{"formula": "WTiO₄", "sg": "Cmmm", "case": "at 2 GPa", "xc": "optB88-vdW", "volume [Å³ per atom]": 10.9}
{"formula": "MgInGaO4", "sg": "Imma", "xc": "MACE-MPA-0 (machine-learned potential)", "volume [Å³ per atom]": 12.0}
{"formula": "L12 Pt3Sn", "sg": "Pm-3m", "case": "at 2 GPa", "observed": "Pt3Sn (Pm-3m) at ambient pressure: volume = 16.00 Å³/atom (diffraction)", "xc": "LDA", "volume [Å³ per atom]": 15.6}
{"formula": "CaCd₂As₂", "sg": "P3̄m1", "case": "+3% biaxial strain in the (0001) plane", "observed": "unstrained CaCd2As2 (P-3m1): volume = 23.99 Å³/atom (diffraction)", "xc": "LAK", "volume [Å³ per atom]": 26.4}
{"formula": "AuCuIn8", "sg": "C222", "xc": "GGA-PBEsol", "volume [Å³ per atom]": 23.7}
{"formula": "AuBiS₄", "sg": "P2/m", "xc": "SevenNet-l3i5 (machine-learned potential)", "volume [Å³ per atom]": 24.9}
{"formula": "Ta₃VO₁₀", "sg": "Pm", "case": "at 9 GPa", "xc": "WC", "volume [Å³ per atom]": 12.1}
{"formula": "baddeleyite (zirconium dioxide)", "case": "at 7.5 GPa", "observed": "ZrO2 (P21/c) at ambient pressure: volume = 11.70 Å³/atom (diffraction)", "xc": "r²SCAN", "volume [Å³ per atom]": 11.2}
{"formula": "Ta3RuC2", "sg": "P63/mmc", "xc": "GGA-PBE", "volume [Å³ per atom]": 13.0}
{"formula": "tetragonal silver(I,III) oxide", "observed": "volume = 13.31 Å³/atom (diffraction)", "xc": "PET-OMat-S (machine-learned potential)", "volume [Å³ per atom]": 14.0}
{"formula": "MgMn4O8", "sg": "R-3m", "case": "spins ferromagnetic", "xc": "GGA-PBEsol", "volume [Å³ per atom]": 10.3}
{"formula": "YGaPSb", "sg": "Pmm2", "xc": "LDA", "volume [Å³ per atom]": 28.2}